Computed values

[HSE06 with spin–orbit coupling] Al0.25Ga0.75N/GaN heterojunction, strained to GaN (0001): electron barrier from the first layer into the second = -0.276 eV, computed first layer's gap = 3.68 eV, computed second layer's gap = 3.22 eV [experimental value: the interface of GaN with Al0.25Ga0.75N: conduction band offset = 0.36 eV (in size)]
[r2SCAN+rVV10] 1L PdSe2 in contact with Zn(10-10): change of vacuum level on adding the sheet = 0.215 eV
[r2SCAN] AlFeHf in Amm2, no. 38, element: H: mean binding energy of H in the voids = 0.30 eV, swelling on filling with H = 2.9 %, H atoms taken up per formula unit = 0.5
[r2SCAN+rVV10 with HSE06 band edges] NaTlO2(10-14) [R-3m] covered by Cu(111) [Fm-3m] (remark: this method failed a lab check: a barrier's change between two metals on one substrate): electron barrier = -0.327 eV, hole barrier = 2.15 eV
[r2SCAN+rVV10 with HSE06 band edges] CsPbF3(100) [Pm-3m]/4H SiC(10-10) interface: valence offset (film less substrate) = 1.19 eV, conduction offset (film less substrate) = 0.813 eV
[r2SCAN+rVV10] KPrTe2(0001) [R-3m] on top of MoTe2(0001) [P63/mmc]: work of separation = 0.225 J/m², shortest distance across = 3.46 Å, interface dipole = -1.53 eV
[r2SCAN+rVV10] glaserite-type K3Na(SeO4)2 in P-3m1: volume = 15.3 Å³/atom [experimental value: volume = 16.29 Å³/atom (diffraction)]
[r2SCAN+rVV10 with HSE06 band edges] Rh(111) on YF3(111) (β-YF3 structure): electron barrier = 4.46 eV
[r2SCAN+rVV10 with HSE06 band edges] SiC(110) [F-43m] covered by Bi3Se4(0001) [R-3m] (remark: this method failed a lab check: a barrier's change between two metals on one substrate): electron barrier = 0.229 eV, hole barrier = 1.99 eV
[r2SCAN+rVV10 with HSE06 band edges] P4mm PbTiO3(210) on Fm-3m PbS(100): valence offset (film less substrate) = -1.46 eV, conduction offset (film less substrate) = 0.951 eV
[HSE06 with spin–orbit coupling] In0.0625Al0.9375N/Al0.625Ga0.375N heterojunction, strained to Al0.625Ga0.375N (10−10) (remark: this method failed a lab check: barrier for holes): hole barrier from the first layer into the second = -0.131 eV
[r2SCAN+rVV10] Sr3P2O8(01-15) [R-3m] on top of SrZn2As2(10-11) [P-3m1]: work of separation = 0.646 J/m², shortest distance across = 2.08 Å, interface dipole = -0.307 eV
[r2SCAN+rVV10 with HSE06 band edges] Pb3O4(110) [Pbam]/MoSe2(0001) [P63/mmc] interface: valence offset (film less substrate) = -0.169 eV, conduction offset (film less substrate) = 0.171 eV
[r2SCAN+rVV10] NiSi(001) [Pnma] on top of ScAlN2(010) [Pmc21] [wurtzite (10-10)]: shortest distance across = 1.78 Å, interface dipole = 2.50 eV
[r2SCAN+rVV10] KPrO2(0001) [R-3m] on top of CdF2(111) [Fm-3m]: work of separation = 0.395 J/m², shortest distance across = 2.85 Å, interface dipole = -2.26 eV
[r2SCAN+rVV10] LaGaO3(100) [Pnma] on top of BaO2(001) [I4/mmm]: work of separation = 0.793 J/m², shortest distance across = 2.44 Å, interface dipole = 1.05 eV